DFT results

At the r2SCAN+rVV10 level, monoclinic Ba(IO$_{3}$)$_{2}$ (C2) shows a formation energy from the elements of -1.09 eV/atom. In experiments on Ba(IO3)2 (C2/c), the formation enthalpy is -1027 kJ/mol (compiled standard thermochemical table).